Benchmark for L10 MnPd (P4/mmm)

Volume
- calculated, HSE06: 15.48 Å³/atom
- calculated, r2SCAN: 14.73 Å³/atom
- calculated, TM: 14.4 Å³/atom
- calculated, LDA: 13.55 Å³/atom
- calculated, PBEsol: 13.96 Å³/atom
- calculated, WC: 14.11 Å³/atom
- calculated, PBE: 14.77 Å³/atom
- calculated, rSCAN: 14.84 Å³/atom
- calculated, HSE12s: 15.89 Å³/atom
- calculated, HISS: 15.7 Å³/atom
- calculated, SOGGA: 13.79 Å³/atom
- calculated, MS-PBEl: 14.7 Å³/atom
- calculated, HSEsol: 14.94 Å³/atom
- calculated, r²SCAN+rVV10: 14.54 Å³/atom
- expt.: 14.84 Å³/atom (diffraction)

Lattice constant a
- calculated, PBE: 2.846 Å
- calculated, r2SCAN: 2.892 Å
- expt.: 2.877 Å (diffraction)

Lattice constant c
- calculated, PBE: 3.657 Å
- calculated, r2SCAN: 3.558 Å
- expt.: 3.585 Å (diffraction)